Zr2S (P6_3/mmc), at 2.5 GPa
functional: OFR2
average volume per atom: 19.7 A^3/atom

In2LaNaI6 (R3)
functional: r²SCAN
average volume per atom: 45.4 A^3/atom

Ni2IrTiGe2 (P4mm)
functional: GGA-PBEsol
average volume per atom: 13.3 A^3/atom

Rn (P63/mmc)
functional: r²SCAN+rVV10
average volume per atom: 62.6 A^3/atom

NaBiS2 (R3m), R3m order with 55% unlike pairs
functional: r²SCAN
average volume per atom: 24.6 A^3/atom

In6K (Pm-3m)
functional: r²SCAN
average volume per atom: 46.7 A^3/atom

Bi2Cr2Ra (I4/mmm), +2% (110) biaxial strain
functional: GGA-PBEsol
average volume per atom: 28.7 A^3/atom

CrCa2O3Br (P4/nmm)
functional: r²SCAN+rVV10
remark: not the ground state
average volume per atom: 15.1 A^3/atom

Pb7S3SeTe3 (R3m), -3% (10-10) biaxial strain
functional: SevenNet-0 (machine-learned potential)
average volume per atom: 30.2 A^3/atom

CuFe4Sc5 (P4/mmm)
functional: SevenNet-0 (machine-learned potential)
average volume per atom: 15.7 A^3/atom

In2Pd2AgNi (P3m1)
functional: BLYP
average volume per atom: 18.0 A^3/atom

Nb3VO8 (Pmmm)
functional: r²SCAN
average volume per atom: 11.5 A^3/atom

Ni2Mg (Fd-3m)
functional: SCAN+rVV10
average volume per atom: 12.5 A^3/atom
experiment: Ni2Mg (P63/mmc): volume 13.29 Å³/atom (diffraction)

Ni6CoMn (Pmm2)
functional: MACE-MPA-0 (machine-learned potential)
average volume per atom: 11.2 A^3/atom

Hf6NO (R-3)
functional: r²SCAN
average volume per atom: 17.2 A^3/atom

Ce2AgAuSi2 (P3m1)
functional: GGA-PBEsol
average volume per atom: 21.1 A^3/atom

Cu6Ni (R-3)
functional: EAM (force field)
average volume per atom: 11.7 A^3/atom

GaAlNi3W (P4mm)
functional: PET-OMat-S (machine-learned potential)
average volume per atom: 12.5 A^3/atom

InAl5Ag9 (R3)
functional: HSE
average volume per atom: 18.9 A^3/atom

CdOsCl6 (R-3)
functional: SevenNet-0 (machine-learned potential)
average volume per atom: 24.3 A^3/atom

Co2BiSbO6 (R-3), spins ferromagnetic
functional: GGA-PBEsol
average volume per atom: 13.0 A^3/atom

Pt6Sr2Si (C2/m), uniaxial [100] strain of +1.5%
functional: HSE
average volume per atom: 18.6 A^3/atom

TiPt3Au2 (Cmmm)
functional: BEEF-vdW
average volume per atom: 16.5 A^3/atom

Ti6Sc2N (Fm-3m), uniaxial [001] strain of +3%
functional: CHGNet 0.3.0 (machine-learned potential)
average volume per atom: 17.1 A^3/atom

ZnMg2GeO4 (C2/m)
functional: mBEEF
average volume per atom: 10.4 A^3/atom

Mg2Pb5Se2Te5 (R3m)
functional: r²SCAN
average volume per atom: 30.8 A^3/atom

SnGaPt2Ca (P4/nmm)
functional: SOGGA
average volume per atom: 19.8 A^3/atom

Ni2CrCd5O8 (P4/mmm)
functional: SevenNet-0 (machine-learned potential)
average volume per atom: 12.4 A^3/atom

CaCo2Si2 (I4/mmm)
functional: r²SCAN
average volume per atom: 14.8 A^3/atom

černýite (SnCdCu2S4), uniaxial [110] strain of +0.5%
functional: SOGGA
average volume per atom: 20.5 A^3/atom

CuLaS3 (R-3c)
functional: MACE-MPA-0 (machine-learned potential)
average volume per atom: 19.6 A^3/atom

Ga2Co3B2 (Cmmm)
functional: HISS
average volume per atom: 9.4 A^3/atom